When 4H-ZnS (space group No. 186) (ε_biax = -1.5% in the (0001) plane) is calculated with GGA-PBEsol, the volume is 18.9 Å3/atom. In experiments on unstrained ZnS (4-layer polytype, P63mc), the volume is 19.81 Å³/atom (diffraction). When GaTlPAs (space group No. 25) is calculated with GGA-PBEsol, the volume is 24.7 Å3/atom. We ran SevenNet-l3i5 (machine-learned potential) on AlIrCoTi (space group No. 47) (ε_biax = -2% in the (010) plane) and found that its volume is 13.3 Å3/atom. We ran CHGNet 0.3.0 (machine-learned potential) on TiHfO4 (space group No. 119) (ε_biax = +1.5% in the (110) plane) and found that its volume is 13.1 Å3/atom.